Computed values

Formula  Space group  System  Method  Remark  Result  measured
GaAlN2  P4/mmm  (110) surface, 18.6 Å film  DFT (PBEsol)  -  calculated band-gap energy 0.76 eV  -
ordered Ga0.75Al0.25N  P3m1, no. 156  -  r2SCAN meta-GGA  -  calculated widest DOS gap near the Fermi level EF 2.794 eV; calculated gap between the highest occupied and lowest unoccupied levels 2.794 eV  Ga0.75Al0.25N (alloy, P63mc): band gap = 3.95 eV (film, 106 nm, 300 K, spectroscopic ellipsometry)
AlB3P2As2 (11-20) surface  R3m, no. 160  film thickness 3.4 Å  DFT-LDA  -  ionization potential (IP) 5.77 eV  -
ordered Al0.75Ga0.25N  P3m1, no. 156  -  PET-OMat-S (machine-learned potential)  doubtful: the cell and its end members may not have kept one structure  AlN–GaN mixing energy (P63mc endmembers as reference) 5.374 meV per atom  -
GaAl4AsSb4  P1  -  r2SCAN meta-GGA  -  volume 28.0 Å³ per atom  -
Sr2ZrSnO6  I4/m, no. 87  -  HSE06 hybrid DFT  -  calculated widest DOS gap near the Fermi level EF 5.624 eV; calculated gap between the highest occupied and lowest unoccupied levels 5.624 eV  -
RuNiSi2  P21, no. 4  -  DFT (PBEsol)  -  minimum interatomic distance 2.353 Å  -
NiSi (0 1 0) surface  Pmmn, no. 59  film thickness 9.8 Å  DFT (PBE)  -  D(E) averaged from about 0.2 eV below to about 0.2 eV above EF 0.359 states/eV per atom  -
Co3NiCu  Imm2, no. 44  -  PET-OMat-S (machine-learned potential)  -  volume 11.0 Å³ per atom  -
Zn3CdS2Se2  Fmm2, no. 42  -  PET-OMat-S (machine-learned potential)  -  volume 23.3 Å³ per atom  -
Ge2SSe  -  neutral S-on-Se antisite in a sheet, 36-atom cell  HSE06 hybrid DFT  -  ionization potential (IP) 4.66 eV  -
HfGa  P-6m2, no. 187  -  DFT (PBEsol)  doubtful: it includes the strain energy of another functional's geometry  enthalpy of formation -0.28 eV atom⁻¹  -